DFT results

With r2SCAN, we obtain for Eu3(PO4)2 (P-3) an enthalpy of formation of -2.96 eV/atom.
With r2SCAN, we obtain for Na$_{2}$AuH$_{3}$ (#119) an atomic volume of 14.1 Å³ per atom.
With r2SCAN, we obtain for MnNi$_{3}$P$_{2}$ (#224) an atomic volume of 12.2 Å³ per atom.
With r²SCAN linear response, Monte Carlo, we obtain for NaFeSe$_{2}$ (#122) a Néel point calculated by the linear-response method of 862 K.
Calculations on CeFe2Rh13 (R-3m) with r2SCAN yield a max. atomic moment of 3.49 Bohr magnetons, a magnetization of 0.00 T, an absolute spin polarisation at the Fermi level of 0.0 % and a FM stabilisation energy against the most favourable competing order of -5 meV per magnetic atom.
Calculations on KNa$_{2}$Cu$_{3}$Te$_{3}$ (#187) with r²SCAN, of the electrons alone, at long wavelengths yield a RI of 2.684 and a birefringence δ of 0.753.
With r2SCAN, we obtain for LiTiOF$_{3}$ (#9) a density ρ of 3.11 g/cm^3, a ΔE vs. competing phases of 32 meV per atom and an atomisation energy per atom of 5.39 eV/atom.
With r2SCAN, we obtain for V$_{2}$P (#62) a density ρ of 5.86 g/cm^3, a ΔE vs. competing phases of -9 meV per atom, an atomisation energy per atom of 5.11 eV/atom and a total density of states (TDOS) at E$_{F}$ of 0.64 per eV per atom.
With r2SCAN, we obtain for NaCuMn$_{3}$Se$_{4}$ (#8) a max. atomic moment of 4.18 Bohr magnetons, a magnetization of 0.00 T and a FM stabilisation energy against the most favourable competing order of -199.6 meV per magnetic atom.
With r2SCAN, we obtain for KInSn$_{2}$ (#19) an atomic volume of 32.2 Å³ per atom.
Calculations on Ba$_{3}$Au (#194) with r2SCAN yield an atomic volume of 55.0 Å³ per atom.
Calculations on tetragonal Mn$_{2}$PtSn (#119) with r²SCAN+rVV10 yield a density ρ of 10.90 g/cm^3, a ΔE vs. competing phases of 71 meV per atom, an atomisation energy per atom of 4.50 eV/atom and a total density of states (TDOS) at E$_{F}$ of 0.39 per eV per atom.
Calculations on RbCrCl$_{3}$ (#140) with HSE06 yield an E$_{g}$ (HSE06) of 1.61 eV.
Calculations on U$_{2}$As$_{3}$ (#62) with PBE yield a max. atomic moment of 1.71 Bohr magnetons, a magnetization of 0.00 T, an absolute spin polarisation at the Fermi level of 0.0 % and a FM stabilisation energy against the most favourable competing order of -4 meV per magnetic atom.
Calculations on NbI$_{3}$F$_{2}$ (#11) with r²SCAN+D4 yield a net magnetization of 0.00 μB per atom.
With r²SCAN+rVV10, we obtain for Tl2YCuTe3 (P63/mmc) a shear modulus of 20 GPa and a modulus of elasticity in tension of 52 GPa.
With a test of r²SCAN's magnetic order (no splitting calculated), we obtain for Cu$_{2}$O(PO$_{4}$) (#15) an average altermagnetic spin splitting (HSE06) of 0.000 eV.
With a learned potential, which relaxed it where DFT didn't, we obtain for Na$_{2}$V$_{4}$O$_{9}$ (#81) a MLIP equilibrium volume V$_{0}$ of 15.01 Å³ per atom, a ML-potential formation energy at its own relaxed geometry of -2.436 eV/atom and a MLIP hull distance at the MLIP-optimized geometry of 42 meV per atom.
Calculations on FePO4 (P6422) with r²SCAN+U yield an atomic volume of 16.1 Å³ per atom. As measured, FePO4 (P3121) has a volume of 13.73 Å³/atom (diffraction).
Calculations on SrZnSbH (#8) with HSE06 yield a net magnetization of 0.00 μB per atom.
Calculations on RuZn$_{3}$ (#221) with r2SCAN yield an atomic volume of 13.3 Å³ per atom. Experimentally, RuZn3 (I4/mmm) has a volume of 13.80 Å³/atom (293 K, diffraction).
With r²SCAN+rVV10, we obtain for KMo2Br7 (Fmm2) a net magnetization of 0.00 μB per atom.
Calculations on SrCaRh4B4 (F222) with r2SCAN yield an atomic volume of 14.7 Å³ per atom.
With r2SCAN, we obtain for SrAuAl$_{3}$ (#107) an atomic volume of 21.4 Å³ per atom.
With PBE, we obtain for R-MnO$_{2}$ a net magnetization of 0.00 μB per atom.
With r²SCAN+U+rVV10, we obtain for RbMnWBr$_{6}$ (#51) a density ρ of 4.26 g/cm^3.
With r2SCAN, we obtain for MgZrF$_{6}$ (#225) an atomic volume of 15.9 Å³ per atom.
Calculations on K$_{2}$Ag (#191) with PBE yield an atomic volume of 40.0 Å³ per atom.
With r2SCAN, we obtain for CsY$_{5}$CoI$_{8}$ (#10) a max. atomic moment of 0.59 Bohr magnetons, a magnetization of 0.00 T and a FM stabilisation energy against the most favourable competing order of -30 meV per magnetic atom.
With r2SCAN, we obtain for ZrCu$_{4}$Al (#216) an atomic volume of 13.8 Å³ per atom.
With PBE, we obtain for Cr$_{2}$MnSi$_{6}$ (#71) an atomic volume of 11.9 Å³ per atom.
With HSE06, we obtain for Na3ReO5 (P3121) an atomic volume of 13.4 Å³ per atom. In experiments on Na3ReO5 (P31), the volume is 13.39 Å³/atom (diffraction).